Formula  Space group  Case  Theory  WF [eV]  experimental value
α-iron(001) surface  -  8.4 Å slab  optB88-vdW  4.28  work function = 4.4 eV ((001) face, approximate value)
AlBP2(100) surface  C2/m, no. 12  17.7 Å slab  DFT (PBE)  5.24  -
WGe2  I4/mmm  (100) surface, 8.3 Å film  DFT (PBEsol)  4.79  -
SnSTe(001) surface  F-43m, no. 216  5.6 Å slab  DFT (PBE)  4.71  -
silicon carbide(11-20) surface  R-3m, no. 166  7.7 Å slab  DFT (LDA)  5.07  SiC (phase not stated): work function = 3.5 eV (thermionic emission)
rock-salt scandium nitride(001) surface  -  15.8 Å slab  DFT (LDA)  3.82  -
ScTaRuFe(110) surface  P4mm, no. 99  4.4 Å slab  DFT (PBEsol)  4.04  -
CoNiGeSi(001) surface  P21/m, no. 11  5.9 Å slab  DFT (PBE)  4.34  -
VNi2  -  film with its surfaces parallel to the (001) planes, about 8 Å thick, with silver in place of the outermost nickel  DFT (PBEsol)  4.51  -
HfNi4As2(001) surface  P42/mnm, no. 136  9.4 Å slab  DFT (PBE)  4.53  -
NbP  I41md  (110) surface, 5.9 Å film  DFT (PBE)  3.83  -
Ba2GeSi  Amm2  (010) surface, 5.0 Å film  AM05  0.13  -
ordered W0.6Mo0.4(010) surface  Fmmm, no. 69  6.7 Å slab  DFT (PBEsol)  4.58  -
alpha-Ta2C  P-3m1  (10-10) surface, 8.0 Å film  DFT (r2SCAN)  3.72  -
NiAs-type palladium monotelluride(11-20) surface  -  4.2 Å slab  DFT (LDA)  4.58  -
beta-tin(110) surface  -  8.4 Å slab  DFT (LDA)  4.68  Sn (I41/amd): work function = 4.42 eV